| crystal | symmetry | case | method | remark | volume per atom [Å³/atom] | experiment |
|---|---|---|---|---|---|---|
| Co3CuNi4 | Cm | - | EAM (force field) | - | 11.1 | - |
| Cr2Pd3Pt5 | Pm | FM ordering | HSE12s | doubtful: the cell isn't fully relaxed | 15.2 | - |
| GaAlSTeSe | P1 | - | r²SCAN | - | 26.8 | - |
| YMnNiP2 | I-4m2 | - | MACE-MPA-0 (machine-learned potential) | - | 14.2 | - |
| A15 Cr3Ru | - | - | GGA-PBEsol | - | 11.9 | - |
| La2CoCrO6 | R-3 | - | PBE+U | - | 11.7 | - |
| ZrICl | P-1 | - | rVV10 | - | 27.8 | - |
| Np2Rh2Zn | P4/mbm | - | r²SCAN | - | 20.1 | - |
| Cu3Ti | Pmmn | - | GGA-PBEsol | - | 12.4 | - |
| Ta6HfRu | Fmmm | - | r²SCAN | - | 17.7 | - |
| Nb3Co4Ge4 | Immm | - | r²SCAN | - | 13.8 | - |
| UBi2O6 | P-3m1 | biaxially strained by +3% in the (0001) plane | r2SCAN+D4 | - | 14.2 | - |
| Pt7Ge | Fm-3m | - | r²SCAN | - | 15.3 | - |
| ZrTi6Sn4 | R-3m | +2% biaxial strain in the (0001) plane | PET-MAD-S 1.6 (machine-learned potential) | - | 19.9 | - |
| Pd2InTe | P-6m2 | - | OFR2 | - | 20.3 | - |
| SbSc3S4Te2 | Cm | - | PET-MAD-S 1.6 (machine-learned potential) | - | 32.8 | - |
| TiTa7 | P4/mmm | - | r²SCAN | - | 18.0 | - |
| 3R-MoSe2 | - | - | GFN1-xTB (tight binding) | doubtful: it relaxed to a cell whose proportions differ from the given one's by over 8% | 20.2 | - |
| Pd4CuIn5 | P3m1 | - | PET-MAD-S 1.6 (machine-learned potential) | - | 18.6 | - |
| rock-salt ScN | Fm-3m | +1% biaxial strain in the (001) plane | MACE-MPA-0 (machine-learned potential) | - | 11.7 | unstrained ScN (Fm-3m): volume = 11.39 Å³/atom (diffraction) |
| hexagonal NbB2 | - | - | GGA-PBEsol | - | 9.1 | - |
| cubic LaMn7O12 | - | - | MACE-MPA-0 (machine-learned potential) | - | 10.9 | - |
| Ir21B6Sn2 | Fm-3m | at 5 GPa | r²SCAN | - | 12.9 | - |
| Y3PdZn2 | P4/mmm | - | GGA-PBEsol | - | 21.3 | - |